Compound  Symmetry  Case  experimental value  Theory  Remark  Result
Sc4InAlN6  Cm, no. 8  -  -  PET-OMAD-S (machine-learned potential)  -  lowest optical phonon at the zone centre (negative if imaginary) 138.6 cm⁻¹
SrGeTeS6  P-31c, no. 163  -  -  PBE  doubtful: the gap is so narrow that the bands may be inverted  mean electron mass 0.22 electron masses
δ-titanium(III) nitride  -  -4.5% biaxial strain in the (001) plane  unstrained TiN (Fm-3m): volume 9.49 Å³/atom (diffraction)  LDA  -  volume 8 Å³ per atom
CoAgInSb  Pmn21, no. 31  -  -  PET-OMat-S (machine-learned potential)  -  shear modulus (Hill average) 24.17 GPa; Young's modulus (Hill average) 64.64 GPa
B4N3P  P-6m2, no. 187  -  -  GFN1-xTB (tight binding)  doubtful: it relaxed to a cell whose proportions differ from the given one's by over 8%  bulk modulus 117 GPa
molybdenum mononitride  P63/mmc, no. 194  -1% biaxial strain in the (0001) plane  unstrained MoN (hexagonal, ordered, P63mc): band gap 0 eV (a metal, no gap)  rSCAN  -  calculated band gap 0.0 eV
NiRh2  Immm, no. 71  -  -  MACE-MPA-0 (machine-learned potential)  without LO-TO splitting  top optical phonon 189 cm⁻¹
Sr3CaPtO6  R-3c, no. 167  -  -  PBEsol  doubtful: it includes the strain energy of another functional's geometry  energy of formation -2.4 eV per atom